First-principles data

crystal & space group & system & functional & remark & result & experimental value \\
\hline
LaAgSTe & P21/c & +0.8% biaxial strain in the (010) plane & GGA-PBE & - & longest distance from La to its first shell of neighbours 3.013 Å; strain normal to the (010) plane -0.673 % & - \\
Hg$_{3}$Zn$_{3}$STe$_{5}$ & No. 156 & - & PET-OMat-S+D3(BJ) (machine-learned potential) & - & formation energy -0.23 eV per atom & - \\
Cu$_{2}$In$_{3}$ & No. 12 & pressure: 2.5 GPa & r²SCAN & - & longest distance from In to its first shell of neighbours 2.741 Å; change in volume -3.467 % & - \\
magnesium oxide & No. 136 & uniaxial strain ε = +2% along [001] & GGA-PBEsol & - & volume 12.4 Å³ per atom & unstrained MgO (Fm-3m): volume 9.35 Å³/atom (300 K, diffraction) \\
V2WCN2 & Amm2 & +3% biaxial strain in the (001) plane & PET-OMat-S (machine-learned potential) & - & volume 9.8 Å³ per atom & - \\
K$_{5}$Sr$_{2}$As$_{3}$ & No. 139 & - & GGA-PBE & doubtful: the gap is so narrow that the bands may be inverted & mean electron effective mass 0.12 electron masses & - \\
SnSiO$_{4}$ & No. 3 & - & rigid-ion Morse (force field) & - & volume 14.8 Å³ per atom & - \\
Ti3CN & R-3 & on the lattice of Zr3CN & GGA-PBE & - & density of states within about 0.2 eV of the Fermi level 0.850 states/eV per atom & - \\
tungsten disulfide & No. 160 & - & HSE & - & calculated band gap 1.47 eV & optical gap 2.07 eV (3R) \\
CsFe2SiAs & I4mm & +0.5% biaxial strain in the (001) plane & PET-OMat-S (machine-learned potential) & doubtful: it relaxed to a cell whose proportions differ from the given one's by over 8% & energy relative to the unstrained cell 0.047 meV/atom; mean in-plane stress, positive in tension 0.067 GPa & - \\
Ba$_{2}$CrNiO$_{6}$ & No. 123 & - & PET-OMat-S (machine-learned potential) & doubtful: it relaxed to a cell whose proportions differ from the given one's by over 8% & elastic constant C44 79.84 GPa & - \\
YZrRh4 & F-43m & at 15 GPa & GGA-PBEsol & - & volume 15.6 Å³ per atom & - \\
SrAl$_{2}$ZrO$_{6}$ & No. 123 & - & revTPSS & - & calculated band gap 1.76 eV & - \\
Zn$_{2}$SSe & No. 115 & +3% equibiaxial strain in (100) & Stillinger-Weber (force field) & - & volume 22.1 Å³ per atom & - \\
β-copper(I) tetraiodomercurate(II) & - & uniaxial strain ε = -2.4% along [110] & PET-MAD-S 1.6+D3(BJ) (machine-learned potential) & - & volume 31.7 Å³ per atom & unstrained Cu2HgI4 (I-42m): volume 32.45 Å³/atom (diffraction) \\
Ge3Si5 & Amm2 & +2% biaxial strain in the (100) plane, other dimensions held & SevenNet-0 (machine-learned potential) & without LO-TO splitting & highest zone-center phonon frequency 373 cm⁻¹ & - \\
TiNbO$_{4}$ & No. 119 & uniaxial strain ε = +1.5% along [001] & GGA-PBEsol & - & mean transverse strain -0.409 % & - \\
ScGe$_{2}$SbTe$_{5}$ & No. 156 & - & LDA & - & mean electron effective mass 0.26 electron masses & - \\
Ga$_{2}$AlSb$_{3}$ & No. 156 & - & r²SCAN & - & volume 29.0 Å³ per atom & - \\
calcium nitride chloride & No. 166 & uniaxial strain ε = -2% along [0001] & GGA-PBEsol & - & energy relative to the unstrained cell 2.368 meV/atom; uniaxial stress, positive in tension -2.050 GPa & - \\
LiFeNbO$_{4}$ & No. 74 & +3% shear, axes [100] and [010] & vdW-DF-C09 & - & largest spin moment on one atom 3.582 μB & - \\
WMo$_{2}$ & No. 69 & +1% equibiaxial strain in (100) & rev-vdW-DF2 & - & volume 16.0 Å³ per atom & - \\
InGaAl2N4 & P3m1 & +1% axial strain in the [1-100] direction & GGA-PBEsol & - & mean transverse strain -0.251 % & - \\
GeSi$_{2}$N$_{4}$ & No. 11 & +1% equibiaxial strain in (100) & GFN1-xTB (tight binding) & - & volume 12.0 Å³ per atom & - \\